How well do first-principles methods describe ScCo (Pm-3m)?

Volume
- calculated, LDA: 13.99 Å³/atom
- calculated, HISS: 17.03 Å³/atom
- calculated, r2SCAN+rVV10: 15.28 Å³/atom
- calculated, PET-OMat-S (machine-learned potential): 15.2 Å³/atom
- calculated, HSE06: 16.71 Å³/atom
- calculated, PBEsol: 14.49 Å³/atom
- calculated, PBE: 15.23 Å³/atom
- calculated, r2SCAN: 15.45 Å³/atom
- calculated, PET-OMat-S+D3(BJ) (machine-learned potential): 14.56 Å³/atom
- calculated, r2SCAN-L: 15.28 Å³/atom
- lab: 15.55 Å³/atom (diffraction)

Band gap
- calculated, TASK: 0.00 eV
- calculated, PBE: 0.00 eV
- calculated, HSE03: 0.00 eV
- calculated, WC: 0.00 eV
- calculated, r2SCAN+SOC: 0.00 eV
- calculated, HISS: 0.00 eV
- calculated, r2SCAN+rVV10: 0.00 eV
- calculated, PBEsol+SOC: 0.00 eV
- calculated, HSE06: 0.00 eV
- calculated, LDA: 0.00 eV
- calculated, PBEsol: 0.00 eV
- calculated, r2SCAN: 0.00 eV
- calculated, PBEsol+DMFT: 0.00 eV
- calculated, r2SCAN-L: 0.00 eV
- lab: 0 eV (CsCl type, a metal, no gap)

Lattice constant a
- calculated, r2SCAN: 3.139 Å
- lab: 3.16 Å (CsCl type)
- lab: 3.145 Å (diffraction)

Debye temperature
- calculated, r2SCAN: 457 K
- lab: 446 K (CsCl type, calorimetric, extrapolated to 0 K)